Computed values

Q: What does HSE give for Ce2ZrO6 (P-3m1)?
A: The theoretical band gap is 3.30 eV.

When Si0.5Ge0.5 (alloy, amorphous) is measured, the optical gap is 1.43 eV (film, hydrogenated a-Si,Ge:H, about 50 at.% Ge, magnetron sputtered, Tauc plot).
Q: What does HSE give for zinc-blende Si0.5Ge0.5?
A: The theoretical band gap is 1.14 eV.

Task: estimate the GFN1-xTB (tight binding) result for Ti3O (P312) (-1% biaxial strain in the (0001) plane).
Answer: theoretical band gap 0.00 eV

Task: estimate the r2SCAN+D4 result for LiInBr4 (P3m1).
Answer: theoretical band gap 0.23 eV

Q: What does HSE06@PBE give for GeSi3O8 (P3) (+2% biaxial strain in the (10-10) plane)?
A: The theoretical band gap is 6.15 eV.

Q: What does GGA-PBE give for CsTlSnF6 (P3m1)?
A: The theoretical band gap is 4.89 eV.

As measured, ZrRuP (Pnma) has a band gap of 0 eV (a metal, no gap).
Task: estimate the r²SCAN result for ZrRuP (Pnma).
Answer: theoretical band gap 0.00 eV

Q: What does GGA-PBEsol give for WN (P63mc) (ε_biax = +2.4% in the (10-10) plane)?
A: The theoretical band gap is 0.00 eV.

Task: estimate the GW (G0W0 from PBE) result for InSbSe2Te (R3m) (+2% biaxial strain in the (0001) plane) (remark: doubtful: the step to a band edge, which was taken from another method's bands, may not hold here).
Answer: theoretical band gap 0.35 eV

In the lab, unstrained BAs (zincblende, F-43m) shows a band gap of 1.82 eV.
Task: estimate the GGA-PBE result for zinc-blende BAs (sheared by +3.38% between the [001] and [110] axes).
Answer: theoretical band gap 1.04 eV

Q: What does GGA-PBE give for ordered Ba0.5Ca0.5TiO3 (P4/mmm) (constrained to the BaSrTi2O6 lattice)?
A: The theoretical band gap is 1.74 eV.

Measurements on Ga2O3 (R-3c) find a band gap of 5.1 eV (α, corundum).
Q: What does HSE06@PBE give for alpha-Ga2O3 (R-3c)?
A: The theoretical band gap is 4.38 eV.